At the rev-vdW-DF2 level, Hf2ZrS3Se3 (Cm) shows a ΔHf of -1.54 eV atom⁻¹.
At the hybrid DFT (HSE06) level, rhombohedral In7As4Sb3 (R3, No. 146) shows an electron band mass of 0.02 m_0.
At the WC level, hexagonal SiP2O7 (P63/m, No. 176) (+2% biaxial strain in the (0001) plane, other dimensions held) (remark: doubtful) shows an orientationally averaged effective hole mass (harmonic average) of 1.792 m_0.
According to MS2, rhombohedral BiAlO3 (R3c) (-2.4% uniaxial strain along [11-20]) has a computed Eg (direct) of 2.970 eV.
According to r2SCAN+D3(BJ), monoclinic C4O6 (P21/c, No. 14) has a median optical transition energy E_med of 10.67 eV.
At the DFT (PBEsol) level, monoclinic Mg2AgAu3Hg10 (Cm, No. 8) (on the lattice of Mg2AgAu3Zn10) (remark: doubtful) shows a density of electronic states g(E) within roughly 0.4 eV on either side of the Fermi level of 0.233 states/eV per atom.
At the DFT (r2SCAN) level, hexagonal ZrPdSi (P-62m, No. 189) shows a D_calc of 7.583 g/cm³, an average nearest-neighbour interatomic distance of 2.601 Å, a cell length a of 6.640 Å, a lattice parameter c of 3.884 Å and an average Pd-site bond length (12 nearest neighbors) of 2.854 Å.
According to MACE-MPA-0 (machine-learned potential), tetragonal CrNi4 (I4/m, No. 87) has a lowest zone-centre optic mode frequency (negative when imaginary) of 168.8 cm⁻¹.
At the r2SCAN+SOC level, tetragonal Ta2Ir5RuSi4 (I4/mmm, No. 139) shows a ΔHf of -0.60 eV atom⁻¹.
According to DSH, triclinic C16H4F10N4 (P-1, No. 2) (remark: doubtful: the step to a band edge, which was taken from another method's bands, may not hold here) has a computed Eg (direct) of 5.090 eV.
At the DFT (PBEsol) level, orthorhombic CrTe5 (Cmmm, No. 65) shows a D_calc of 6.591 g/cm³, an average nearest-neighbour interatomic distance of 2.874 Å, a cell length a of 4.058 Å, a lattice parameter b of 14.37 Å, a lattice parameter c of 5.962 Å and an average Cr-site bond length (6 nearest neighbors) of 2.827 Å.
According to PET-MAD-S 1.6 (machine-learned potential), Ba2Cu2AsSbF2 (P4mm) (remark: doubtful: it relaxed to a cell whose proportions differ from the given one's by over 8%) has a cell volume per atom of 21.7 Å³ per atom.
According to vdW-DF2, monoclinic Bi2GaSbTe6 (Pm, No. 6) (Pm order with 30% unlike pairs) has a density of electronic states g(E) within roughly 0.4 eV on either side of the Fermi level of 0.267 states/eV per atom.
At the hybrid DFT (HSE06) level, monoclinic Sr2TeSeV4O16 (C2/m, No. 12) (+0.5% uniaxial strain along [100]) shows a computed Eg (direct) of 2.529 eV.
According to GLLB-SC, orthorhombic C4H6I2N2Zn (Cmcm, No. 63) (at 4 GPa) has an electron band mass of 1.39 m_0.
According to PET-OMat-S (machine-learned potential), monoclinic RbRuS2 (C2/c, No. 15) (at 4.5 GPa) has a cell volume per atom of 23.6 Å³ per atom.
At the DFT (PBEsol) level, Mg2Ni2Si3 (C2/m) (-1% uniaxial strain along [100]) shows a density of electronic states g(E) within roughly 0.2 eV on either side of the Fermi level of 0.296 states/eV per atom, an E_strained − E_unstrained of 0.836 meV per atom and a uniaxial stress σ (positive in tension) of -1.864 GPa.
According to PBEsol+SOC, trigonal Li14Mn2O9 (P-3, No. 147) (+2% biaxial strain in the (0001) plane) has a maximum atom-resolved spin moment of 4.154 Bohr magnetons and a magnitude of the largest atomic orbital magnetic moment of 0.001 Bohr magnetons.
According to hybrid DFT (HSE06), orthorhombic Ba2Sc2O5 (Pbam, No. 55) (at 4 GPa) has a computed band gap Eg of 4.26 eV.
According to DFT (PBEsol), tetragonal LaVO4 (I41/a, No. 88) has a computed band gap Eg of 3.08 eV. As measured, LaVO4 (P21/c) has an optical gap of 3.4 eV (roughly, from a Tauc plot that assumes an indirect gap, at room temperature, by diffuse reflectance, on a polycrystal).
According to hybrid DFT (HSE06), monoclinic ordered CuBS1.5Se0.5 (Pc, No. 7) (+3% uniaxial strain along [100], other dimensions held) has a threshold energy for strong absorption (10 per micrometer) of 3.696 eV, a power reflection coefficient at 589 nm of 23.28 %, a refractive index n (λ = 589 nm) of 2.865, an optical constant k at λ = 589 nm of 0.000, a refractive index n (λ = 193 nm) of 2.085 and an optical constant k at λ = 193 nm of 1.347.
At the DFT (PBEsol) level, cubic ScHfIrCo (F-43m, No. 216) shows a ΔHf of -0.72 eV atom⁻¹.
At the DFT-LDA level, SnPbMg2Se2Te2 (P3m1) (-2% biaxial strain in the (0001) plane) shows an orientationally averaged effective hole mass (harmonic average) of 0.486 m_0.
At the SevenNet-l3i5 (machine-learned potential) level, orthorhombic Sr6ZnAl (Cmmm, No. 65) shows a cell volume per atom of 43.3 Å³ per atom.